Calculated properties

At the PBEsol level, TaNb2N3 (C2/m) (at 15 GPa) shows a calculated band gap of 0.0 eV.

At the PBE+D3(BJ) level, WMoS2Se2 (P-6m2) (remark: doubtful) shows a total (electronic + ionic) dielectric constant of 14.

At the revPBE level, Cd6ZnSTe6 (Cm) (+1% biaxial strain in the (100) plane) shows a calculated band gap of 0.8 eV.

At the PBEsol level, V2FeNiS2 (Pm) shows an electronic density of states near the Fermi level (within about 0.2 eV) of 0.883 states/eV per atom, a DOS spin polarization near E_F of -3.07 % and a highest spin moment of any atom of 1.183 μ_B.

At the WC level, CoPt (Pm-3m) shows an electronic density of states near the Fermi level (within about 0.2 eV) of 1.693 states/eV per atom, a Fermi-surface average of v_F of 2.394 10⁵ m/s, a DOS spin polarization near E_F of -81.66 % and a highest spin moment of any atom of 1.859 μ_B. Experimentally, CoPt (P4/mmm) has an ordered moment of 1.7 μB (powder, for Co, neutron diffraction).

According to PBE, Mg5ZnSe6 (R3) has a unit-cell parameter a of 7.313 Å, a cell length c of 20.50 Å, a density ρ of 3.468 g/cm³ and an average nearest-neighbor distance of 2.547 Å.

According to PBEsol, Pt2CuAl5 (Pm) has a density ρ of 8.363 g/cm³, an average nearest-neighbor distance of 2.551 Å, a unit-cell parameter a of 4.454 Å, a length of lattice vector b of 3.063 Å, a cell length c of 8.782 Å and a conventional unit cell angle β of 102.7 degrees.

At the PBE level, KBiHf2O6 (Pmm2) (+3% uniaxial strain along [100], other dimensions held) (remark: doubtful) shows a direction-averaged hole mass m_h (harmonic mean) of 1.711 m₀.